{"formula": "LuGa2AlO6", "sg": "No. 8", "xc": "SevenNet-l3i5 (machine-learned potential)", "bulk modulus [GPa]": 140}
{"formula": "MoVS2Se2", "sg": "No. 156", "case": "+2.4% (0001) biaxial strain", "xc": "PBE+D3(BJ)", "lattice constant a [Å]": 3.290, "lattice constant c [Å]": 12.02, "density [g/cm³]": 5.437, "mean distance to the nearest neighbour [Å]": 2.432, "shortest distance from Mo to its first shell of neighbours [Å]": 2.419, "longest distance from Mo to its first shell of neighbours [Å]": 2.541}
{"formula": "ScPb2NbO6", "sg": "No. 25", "case": "[010] axis strained uniaxially by +0.8%", "xc": "LDA", "remark": "doubtful", "hole mass (harmonic mean over directions) [m_e]": 0.494}
{"formula": "CaLaTi2O6", "sg": "Fm-3m", "xc": "r2SCAN", "density of states within about 0.2 eV of the Fermi level [states/eV per atom]": 0.256}
{"formula": "Co2Ag2AlAs", "sg": "No. 156", "xc": "PBEsol", "remark": "doubtful", "largest spin moment on one atom [μB]": 0.000}
{"formula": "SnSiGe2", "sg": "No. 115", "case": "+2% equibiaxial strain in (001), other strain components zero", "xc": "PET-MAD-S 1.6 (machine-learned potential)", "energy relative to the unstrained cell [meV/atom]": 8.548, "mean in-plane stress, positive in tension [GPa]": 2.610}
{"formula": "In2GaAl2P5", "sg": "No. 160", "case": "-0.5% (10-10) biaxial strain", "xc": "PBEsol", "lattice constant c [Å]": 48.58, "density [g/cm³]": 3.811, "mean distance to the nearest neighbour [Å]": 2.387, "shortest distance from P to its first shell of neighbours [Å]": 2.341, "longest distance from P to its first shell of neighbours [Å]": 2.536, "strain normal to the (10-10) plane [%]": 0.366}
{"formula": "YScIn2N4", "sg": "Pmmm", "case": "+1% uniaxial strain along [001]", "xc": "PBEsol", "remark": "without LO-TO splitting", "highest zone-center phonon frequency [cm⁻¹]": 556}
{"formula": "hexagonal CdSe", "case": "[0001] axis strained uniaxially by +1%", "xc": "PBEsol", "lowest optical phonon at the zone centre (negative if imaginary) [cm⁻¹]": 31.49}
{"formula": "InAlSb2", "sg": "No. 216", "xc": "PBEsol", "mean electron effective mass [electron masses]": 0.04}
{"formula": "GeSi2N4", "sg": "No. 6", "case": "[001] axis strained uniaxially by -1.6%", "xc": "GFN1-xTB (tight binding)", "volume [Å³ per atom]": 11.7}
{"formula": "CdMnSe2", "sg": "No. 166", "case": "uniaxial ε_[0001] = +1.5%, ε⊥ = 0", "xc": "PBE", "net magnetic moment [μB per atom]": 0.00}
{"formula": "SnMo3S8", "sg": "No. 44", "xc": "GFN1-xTB (tight binding)", "remark": "doubtful: it relaxed to a cell whose proportions differ from the given one's by over 8%", "density of states within about 0.4 eV of the Fermi level [states/eV per atom]": 0.179}
{"formula": "Ru2CuAl6", "sg": "C2/m", "case": "at 5 GPa", "xc": "PBE", "density of states within about 0.2 eV of the Fermi level [states/eV per atom]": 0.214}
{"formula": "Ba2TiSnO6", "sg": "P4/mmm", "case": "at 12 GPa", "xc": "PBE0", "calculated smallest direct gap [eV]": 4.353}
{"formula": "Al3B3N5P", "sg": "No. 187", "xc": "rev-vdW-DF2", "volume [Å³ per atom]": 13.4}
{"formula": "Li2TiMn3O8", "sg": "No. 36", "xc": "PBE+U", "largest spin moment on one atom [μB]": 3.830}
{"formula": "In2V2O3S3", "sg": "C2", "case": "spins alternating (100) planes", "xc": "PBE+U", "remark": "doubtful: it includes the strain energy of another functional's geometry", "energy relative to the ferromagnetic start [meV per V atom]": -9.34}
{"formula": "Au4In3Sn", "sg": "No. 25", "case": "uniaxial ε_[001] = -3.6%, ε⊥ = 0", "xc": "PBE", "density of states within about 0.2 eV of the Fermi level [states/eV per atom]": 0.314, "uniaxial stress, positive in tension [GPa]": -4.325}
{"formula": "ThSbSe", "sg": "No. 129", "xc": "r²SCAN+SOC", "volume [Å³ per atom]": 26.9}
{"formula": "fluorite-type CoSi2", "xc": "PET-OMat-S (machine-learned potential)", "lowest optical phonon at the zone centre (negative if imaginary) [cm⁻¹]": 318.5}
{"formula": "NiN6H12O4", "sg": "No. 12", "case": "[010] axis strained uniaxially by +1.2%", "expt.": "NiN6H12O4 (C2/m): a = 10.628, b = 6.887, c = 5.974 Å (single crystal, 295 K, single-crystal X-ray diffraction, on the paper's own axes); unstrained NiN6H12O4 (trans, monoclinic, C2/m): density 1.82 g/cm³ (295 K)", "xc": "r²SCAN+rVV10", "lattice constant a [Å]": 10.43, "lattice constant b [Å]": 6.662, "lattice constant c [Å]": 5.742, "density [g/cm³]": 2.010, "mean distance to the nearest neighbour [Å]": 1.128, "shortest distance from H to its first shell of neighbours [Å]": 1.020}
{"formula": "HfSSe", "sg": "No. 164", "case": "ordered P-3m1 structure with 38% unlike-atom pairs", "xc": "PBE+D3(BJ)", "volume [Å³ per atom]": 22.9}
{"formula": "NiCoCu4Al6", "sg": "P2/m", "xc": "SevenNet-l3i5 (machine-learned potential)", "lowest optical phonon at the zone centre (negative if imaginary) [cm⁻¹]": -47.74}
{"formula": "TaNbCN", "sg": "No. 160", "case": "+2% (10-10) biaxial strain", "xc": "PBE", "calculated band gap [eV]": 0.00}
{"formula": "InB4N5", "sg": "No. 160", "xc": "SevenNet-0 (machine-learned potential)", "remark": "doubtful: it relaxed to a cell whose proportions differ from the given one's by over 8%; without LO-TO splitting", "highest zone-center phonon frequency [cm⁻¹]": 1251}
{"formula": "Cd4TeSSe2", "sg": "P3m1", "case": "+3% biaxial strain in the (0001) plane, other dimensions held", "xc": "PBEsol", "energy relative to the unstrained cell [meV/atom]": 16.25, "mean in-plane stress, positive in tension [GPa]": 3.002}
{"formula": "Zr2TiGeO8", "sg": "No. 8", "xc": "GLLB-SC", "mean electron effective mass [electron masses]": 1.99}
{"formula": "Hf4Zr2C3N3", "sg": "Cm", "case": "+2.4% biaxial strain in the (010) plane", "xc": "PBE", "volume [Å³ per atom]": 12.8}
{"formula": "MgFBr", "sg": "No. 194", "xc": "HSE06", "calculated band gap [eV]": 5.17}
{"formula": "CoPtB", "sg": "No. 46", "xc": "PBE", "density of states within about 0.2 eV of the Fermi level [states/eV per atom]": 0.882}
{"formula": "HfZrO4", "sg": "P-4m2", "case": "+3% biaxial strain in the (001) plane", "xc": "revPBE", "volume [Å³ per atom]": 12.3}